First-principles data

IrSb3 (#204), -1.6% uniaxial strain parallel to [111] / SevenNet-0 (machine-learned potential) / average volume per atom 25.8 Å³ per atom; vs experiment: unstrained IrSb3 (Im-3): volume = 24.76 Å³/atom (diffraction)
Ni2NCl (#115) / MACE-MPA-0 (machine-learned potential) / average volume per atom 14.2 Å³ per atom
stishovite (SiO2), 9 GPa / DFT-PBEsol / average volume per atom 7.7 Å³ per atom; vs experiment: SiO2 (P42/mnm) at ambient pressure: volume = 7.77 Å³/atom (diffraction)
Sr2ZnMoO6 (Fm-3m), +2% uniaxial strain along [001] / DFT-PBE / average volume per atom 13.0 Å³ per atom; vs experiment: unstrained Sr2ZnMoO6 (I4/m): volume = 12.46 Å³/atom (diffraction)